Simulation summary

* Sr6FeCoC8 (#2): BEEF-vdW D(E) averaged from about 0.4 eV below to about 0.4 eV above E_F 0.349 states/eV per atom, spin polarisation of the electronic states near the Fermi level -20.89 %, maximum local spin moment 1.159 μ_B
* RbKCu4Cl4I2 (#6): r2SCAN0 calculated E_g (direct) 4.422 eV
* In4SnSe4 (#205): DFT (r2SCAN) calculated bandgap energy 1.31 eV [lab value: band gap = 1.6 eV (powder, diffuse reflectance UV-visible spectroscopy)]
* C10H10At2N2Pd (#12): rev-vdW-DF2 (remark: doubtful: it includes the strain energy of another functional's geometry) E_f -0.05 eV per atom
* Y3PdNiCuGa3 (#174): DFT (r2SCAN) E_f -0.71 eV per atom
* Sn3Cd3Se5Te (#156): DFT-PBEsol crystal density 6.752 g cm⁻³, average nearest-neighbor distance ⟨d_NN⟩ 2.886 Å, a-axis lattice constant 4.150 Å, c lattice constant 20.05 Å, avg. NN distance at the Cd site (6 neighbors) 2.865 Å
* PbSn2S3 (Immm): DFT (r2SCAN) crystal density 5.937 g cm⁻³, average nearest-neighbor distance ⟨d_NN⟩ 2.901 Å, a-axis lattice constant 4.144 Å, length of lattice vector b 5.867 Å, c lattice constant 12.44 Å, avg. NN distance at the S site (6 neighbors) 2.933 Å
* MoAgCl6 (#148), uniaxial strain ε = -1% along [1-100]: DFT (r2SCAN) c lattice constant 17.17 Å, crystal density 3.647 g cm⁻³, average nearest-neighbor distance ⟨d_NN⟩ 2.383 Å, shortest Cl–X distance (X in the first shell) 2.338 Å, longest Cl–neighbour distance in the first coordination sphere 2.344 Å, average strain perpendicular to the loading direction 0.316 %